Computed values

| formula | space group | case | method | remark | result | experimental value |
|---|---|---|---|---|---|---|
| a Si dangling bond (backed by three Si) with added OH near the interface of HfO2 on Si(001) | - | 0.6 Å into the Si from interface 1, the upper (001) face of Si against HfO2 | HSE | one site in one model; the site was built around H, so may be tight; a lower structure may be missing; not checked against measurements | binding energy (positive if bound) relative to a free OH radical (charge 0 before and after) 4.27 eV; binding energy (positive if bound) relative to a free OH radical (Fermi level at mid-gap of Si) 4.27 eV; binding energy (positive if bound) relative to a free OH radical (Fermi level at the CBM of Si) 4.00 eV | - |
| cubic SiC (3C, F-43m) with 6.25% of the silicon atoms replaced by boron (3.0×10²¹ cm⁻³) | - | periodic dopants in the neutral charge state, lattice vectors of the r2SCAN-relaxed undoped host, spin-orbit effects omitted | HSE06 on r2SCAN geometries | this method missed its lab check | calculated change in the band gap on doping (between the host-like band edges) -0.090 eV | - |
| diamond cubic Si | Fd-3m | Sb on Si's site next to interstitial C, charge +2, spin 1/2, about Cs symmetry, nucleus: Si with 1 C at 1.77 Å and 2 Si at 2.29 Å, 1.77 Å from the atom with the most spin | DD-PBE0 on HSE06 geometries | the isotropic part lacks core polarization | isotropic ²⁹Si hyperfine coupling a 22.9 MHz; axial ²⁹Si hyperfine coupling b (A∥ = a + 2b) 0.16 MHz | - |
| gas-phase ion-pair formation e⁻ + CuH(vtms) → CuH⁻ + SiMe3(vinyl)⁺ + e⁻ | - | vtms: vinyltrimethylsilane | B2GP-PLYP-D3(BJ)//ωB97X-D3(BJ) | not checked against measurements | thermochemical threshold energy at 0 K 10.16 eV | - |
| a-Si₃N₄ with 4.3 NH₂/nm² and 4.3 NH/nm² | - | reaction N-H* + Hf(NMe2)4 → N-Hf(NMe2)3* + HNMe2 (Hf(NMe2)4 = tetrakis(dimethylamido)hafnium) at a full inhibitor layer of trichloro(propyl)silane (bound by Si(nPr)Cl3 + H* → SiC3H7Cl2* + HCl; 2.6 per nm²), lateral cell area: 1.16 nm² | rev-vdW-DF2//r2SCAN+rVV10 | not checked against measurements; an unconfirmed saddle; its edge-sharing tetrahedra may be unusually reactive; one patch of a glass that a learned potential made; the slab has a lower form | transition-state energy (relative to the separated reactants) 1.88 eV; activation barrier (from the adsorbed state) 2.57 eV; shift of the transition-state energy by the inhibitor (inhibited less uninhibited surface, each at its best site) 2.51 eV | - |
| the reaction TaF2* → TaF* + F* on N-terminated ε-TaN(10-11) | - | - | harmonic transition-state theory on rev-vdW-DF2 | this method missed its lab check on barriers | log10 of the forward rate constant in s⁻¹ (200 °C) 6.1; log10 of the forward rate constant in s⁻¹ (300 °C) 7.3; log10 of the forward rate constant in s⁻¹ (400 °C) 8.2; log10 of the backward rate constant in s⁻¹ (300 °C, per site at unit coverages) 5.4 | - |
| Ag2 Na1 | Fd-3m | - | r²SCAN | - | lattice constant a 7.921 Å | a = 7.943 Å (powder X-ray diffraction) |
| Cu1 S2 | Pnnm | single-crystalline, (100) top surface, I ∥ [001], specularity parameter p = 0 at all surfaces | r2SCAN + a Boltzmann size-effect model | not checked against measurements; its bulk resistivity comes from a calculation that missed its lab check | thin-film resistivity at 295 K (5 nm thick) 41.1 μΩ cm; thin-film resistivity at 295 K (10 nm thick) 32.5 μΩ cm; thin-film resistivity at 295 K (20 nm thick) 28.1 μΩ cm | - |
| amorphous In-Ga-Zn oxide (In:Ga:Zn = 4:1:1) | - | Ga atom (bonded to 5 O; 2.96 Å from the defect) at an O vacancy holding one H (charge -1; as H on metal; the missing O was bonded to 2 In and 2 Ga; nearest metals Ga at 1.8 Å, Ga at 2.2 Å, In at 2.3 Å, In at 2.3 Å and Ga at 3.4 Å) | HSE06 on r2SCAN geometries | such values missed their lab check; a learned potential made the glass; the structure isn't a minimum in HSE06; it may ionize in a larger cell; metals trap two of the electrons, and in HSE06 such forms are almost never as stable as charge +1 | quadrupole coupling C_Q of ⁷¹Ga 24.5 MHz | - |
| amorphous InGaZnO₄ quenched at 270 K/ps | - | Ga atom (with a share of the trapped electrons; neighbours O at 1.89, 1.89 and 1.95 Å; nearest metal Zn at 2.53 Å; 1.45 Å from the defect) at an O vacancy (charge 0; the missing O was bonded to 1 In, 1 Ga and 2 Zn; nearest metals Ga at 1.5 Å, Zn at 1.8 Å, In at 2.3 Å, Zn at 2.6 Å and Ga at 3.4 Å) | HSE06 on r2SCAN geometries | such values missed their lab check; a learned potential made the glass; the structure isn't a minimum in HSE06; includes a lasting rearrangement of the glass | quadrupole coupling C_Q of ⁷¹Ga -24.6 MHz; field-gradient asymmetry η 0.30 | - |
| the Σ9 (111)/(-1-15)[1-10] asymmetric tilt grain boundary in CsCl-type RuAl | - | - | GGA-PBEsol | not checked against measurements | grain boundary energy 1.824 J/m² | - |
| a-SiO₂ with a surface OH coverage of 4.1 per nm² | - | reaction OH* + ethanedithiol → C2H5S2* + H2O (ethanedithiol = 1,2-ethanedithiol), lateral cell area: 1.45 nm² | r2SCAN+rVV10 | one patch of a glass that a learned potential made; the slab has a lower form | length of the new Si-S bond in the product 2.11 Å | - |
| Si₂H₆ surface species on a NiSi₂(111) slab with silicon termination | - | - | rev-vdW-DF2 | - | Si-H bond length within the adsorbate 1.50 Å; Si-Si bond length within the adsorbate 2.35 Å | - |
| O vacancy holding one H in amorphous In-Zn oxide (In:Zn = 1:3) | - | defect charge +1, H bridging two Zn at 1.70 and 1.84 Å, H to nearest O 2.62 Å | r²SCAN | a learned potential made the glass; this method's wavenumbers just missed their lab check | highest harmonic wavenumber of H 1264 cm-1; Bader charge of H -0.46 e | - |
| amorphous In-Ga-Zn oxide (In:Ga:Zn = 1:4:1) | - | O atom (bonded to 2 In and 1 Zn; to 2 In, 1 Ga and 1 Zn without the defect; 3.10 Å from the defect) at interstitial H (charge -1; as a hydroxyl; nearest metals Ga at 2.4 Å, Ga at 2.4 Å, Ga at 2.5 Å, In at 2.7 Å and In at 2.9 Å) | HSE06 on r2SCAN geometries | such values missed their lab check; a learned potential made the glass; metals trap two of the electrons, and in HSE06 such forms are almost never as stable as charge +1; includes a lasting rearrangement of the glass | quadrupole coupling C_Q of ¹⁷O 5.06 MHz | - |
| self-trapped-hole peroxide state (q = +2) in amorphous In₂O₃ | - | on atoms within a few Å of an O site at the VBM, initial O–In bond lengths 2.03, 2.07 and 2.07 Å, EF at the CBM, relative to the pristine film | HSE | a learned potential made the glass; not checked against measurements, and a related check on crystals missed; one site in one model | formation energy (charge +2) 2.09 eV | - |
| SiHCl₃(ads) on HfSi(210) (Si-term., b < c < a) | - | - | rev-vdW-DF2 | this method missed its lab check; some starts fell apart, so it may be short-lived | adsorption energy (negative if bound) -1.71 eV; formation energy (against HCl(g), SiH4(g) and H2(g)) -4.13 eV | - |
| Se site substituted by OH in free-standing 2D 1T-SnSe₂ | - | - | r2SCAN+rVV10 + spin-orbit coupling | a shallow level, mostly set by the cell's size; depends on the cell's size; such values missed their lab check | transition level above valence band (+1/0) 0.74 eV; transition level below conduction band (+1/0) 0.34 eV; transition level relative to the vacuum level (+1/0) -5.56 eV | - |
| gas-phase reaction e + OsOF₃ → OsF₃ + O⁺ + 2e | - | - | CCSD(T)//ωB97X-D3(BJ) | not checked against measurements; some of this molecule's thresholds have a large triples correction | thermochemical threshold energy at 0 K 18.94 eV | - |
| gas-phase DEA reaction NbCl₅(NH₃) + e⁻ → NbCl₄(NH₃)⁻ + Cl | - | - | PBE0-D3(BJ)//ωB97X-D3(BJ) | not checked against measurements | thermochemical threshold energy at 0 K 0.72 eV | - |
| a-Ga-Zn-O (cation ratio Ga:Zn = 1:1) | - | O atom (bonded to 2 Ga and 1 Zn; 3.43 Å from the defect) at interstitial H (charge -1; as a hydroxyl; nearest metals Ga at 2.2 Å, Ga at 2.4 Å, Zn at 2.4 Å, Zn at 2.6 Å and Zn at 2.7 Å) | HSE06 on r2SCAN geometries | such values missed their lab check; a learned potential made the glass; metals trap two of the electrons, and in HSE06 such forms are almost never as stable as charge +1; includes a lasting rearrangement of the glass | quadrupole coupling C_Q of ¹⁷O 5.67 MHz | - |
| Si–N scission of a water-solvated silicon nitride cluster (SiH(OH)₂-NHSiH₃) by HF in combination with the H₃O⁺ cation | - | 3 extra explicit H2O, [preassociated etchant] = 1 M, associative mechanism | ωB97M-V/C-PCM//B3LYP-D4 | this method missed its lab check; ωB97M-V's Si-N barriers are far below those from measured etch rates | Gibbs energy barrier at 25 °C (largest rise from the reactants or any minimum reached first) 21.0 kJ/mol; log10 of the Eyring rate per bond in s⁻¹ (25 °C, 1 mol/L of preassociated etchant) 9.1 | - |
| gaseous Ti(NMe2)2(OH) | - | name: bis(dimethylamido)(hydroxo)titanium | ωB97M-V//ωB97X-D3(BJ) | - | Ti 3d share of the orbital emptied by vertical ionization 77 %; Ti 4s share of the orbital emptied by vertical ionization 16 %; root-mean-square radius of the orbital emptied by vertical ionization 1.3 Å | - |
| wurtzite ZnO with 33.3% Mg on the cation sublattice | - | (0001) film under +2% biaxial strain, one quasirandom Zn₃₂Mg₁₆O₄₈ supercell, lowest of the unconstrained polarization-reversal paths found, 48 f.u. reversed | DFT-LDA | not checked against measurements | switching barrier 52.0 meV per formula unit | - |